Computed values

Task: estimate the PBE result for a substitutional Ge impurity at the Si site (Ge_Si) in palladium monosilicide (P213) (1 in 16).
Answer: near-Fermi-level density of states (DOS, window half-width ≈ 0.4 eV) 0.379 states/eV per atom

Task: estimate the PBEsol result for CuAl7 (C2/m) (under -3.6% of biaxial strain in the (001) plane ({111} on the underlying cubic axes)).
Answer: near-Fermi-level density of states (DOS, window half-width ≈ 0.4 eV) 0.354 states/eV per atom

Task: estimate the PW91 result for TaTiSi2 (Pmmm).
Answer: near-Fermi-level density of states (DOS, window half-width ≈ 0.4 eV) 0.534 states/eV per atom and TiSi–TaSi mixing energy (Cmmm endmembers as reference) 0.153 meV atom⁻¹

Task: estimate the PBE result for neutral Ge on the C site (Ge_C) in Ge2SiC (P3m1) (36-atom cell).
Answer: near-Fermi-level density of states (DOS, window half-width ≈ 0.4 eV) 0.144 states/eV per atom

Q: What does PBEsol give for a neutral W self-interstitial (W_i) in RbW2O6 (Fm-3m) (36-atom cell)?
A: The near-Fermi-level density of states (DOS, window half-width ≈ 0.4 eV) is 0.342 states/eV per atom.

Q: What does r2SCAN+rVV10 give for Ta2Nb2C3 (R3m)?
A: The near-Fermi-level density of states (DOS, window half-width ≈ 0.4 eV) is 0.326 states/eV per atom.

Q: What does PBEsol give for a neutral vacant Al site (Va_Al) (site 5 of 6) in Ta2NbWAl12 (Pmmm) (32-atom cell)?
A: The near-Fermi-level density of states (DOS, window half-width ≈ 0.4 eV) is 0.244 states/eV per atom.

Task: estimate the PBEsol result for a neutral vacant Zr site (Va_Zr) in zirconium nitride (P63/mmc) (36-atom cell).
Answer: near-Fermi-level density of states (DOS, window half-width ≈ 0.4 eV) 0.274 states/eV per atom

Task: estimate the PBEsol result for a neutral vacant Sr site (Va_Sr) in Sr2HfRuO6 (I4/m) (30-atom cell) (remark: doubtful).
Answer: near-Fermi-level density of states (DOS, window half-width ≈ 0.4 eV) 0.549 states/eV per atom, net spin magnetisation per cell 0.002 μB, maximum local spin moment 0.001 μB and spin polarisation near the Fermi level -2.10 %

Task: estimate the RPBE result for NiTi2 (Fm-3m).
Answer: near-Fermi-level density of states (DOS, window half-width ≈ 0.4 eV) 1.536 states/eV per atom

Q: What does SCAN give for a substitutional P impurity at the Se site (P_Se) (site 2 of 4) in NbW3S4Se4 (P3m1) (25% P) (remark: doubtful: the average over energy may be far from the value at the Fermi level itself, and can even change the other way)?
A: The near-Fermi-level density of states (DOS, window half-width ≈ 0.4 eV) is 0.191 states/eV per atom.

When VOCl (Pmmn) is measured, the ordered moment is 1.3 μB (for V, 2 K, neutron powder diffraction).
Q: What does LDA give for vanadium(III) oxychloride (Pmmn)?
A: The near-Fermi-level density of states (DOS, window half-width ≈ 0.4 eV) is 0.797 states/eV per atom, the spin polarisation near the Fermi level is 98.03 % and the maximum local spin moment is 1.480 μB.

Task: estimate the r2SCAN result for a substitutional Hf impurity at the Ti site (Hf_Ti) (next to 3 C and 3 N) in Ti3CN2 (P-3m1) (8.33% Hf).
Answer: near-Fermi-level density of states (DOS, window half-width ≈ 0.4 eV) 0.357 states/eV per atom

Task: estimate the LAK result for Zr2CN (P-3m1).
Answer: near-Fermi-level density of states (DOS, window half-width ≈ 0.4 eV) 0.214 states/eV per atom

Q: What does PBEsol give for Mg3ZnSe2S2 (P4/mmm) (remark: doubtful)?
A: The near-Fermi-level density of states (DOS, window half-width ≈ 0.4 eV) is 0.047 states/eV per atom.

Q: What does vdW-DF give for a substitutional Zn impurity at the Pt site (Zn_Pt) (6-fold site) in BaPt5 (P6/mmm) (3.33% Zn) (remark: doubtful: the average over energy may be far from the value at the Fermi level itself, and can even change the other way)?
A: The near-Fermi-level density of states (DOS, window half-width ≈ 0.4 eV) is 0.712 states/eV per atom.